First-principles data

DFT-LDA predicts that Sc2GaAl3N6 (P3m1) has a volume of 9.3 Å3/atom. SCAN gives a 2D form of tin(IV) selenide a calculated Eg^dir of 1.401 eV. DFT (PBEsol) predicts that the scandium nickel selenide Sc₂NiSe₄ (Fd-3m) (remark: not the ground state) has an average DOS within approximately ±0.4 eV of the Fermi level of 0.681 states/eV per atom, a spin polarization near the Fermi level of -54.98 % and a largest local spin magnetic moment μ_spin of 0.956 Bohr magnetons. B3LYP gives NiPO4 (P3121) a largest local spin magnetic moment μ_spin of 2.058 Bohr magnetons. HSE06@PBE predicts that SiC₇ (P-43m) (+2% biaxial strain in the (001) plane) has a calculated Eg^dir of 3.494 eV. EAM (force field) predicts that the Fe-Co compound FeCo₃ (Pmm2) (-3% biaxial strain in the (010) plane) has an energy relative to the unstrained structure of 23.91 meV per atom and a mean in-plane stress (negative in compression) of -12.62 GPa. PET-OMat-S+D3(BJ) (machine-learned potential) gives hexagonal gallium(III) nitride (remark: without LO-TO splitting) a highest phonon wavenumber at q = 0 (without LO–TO splitting) of 684 cm⁻¹. As measured, it has a highest zone-centre phonon of 692 cm⁻¹ (300 K, inelastic x-ray scattering). rVV10 gives Al₂NCl (P3m1) (on the lattice of Ga2NCl) (remark: doubtful) an average DOS within approximately ±0.4 eV of the Fermi level of 0.100 states/eV per atom.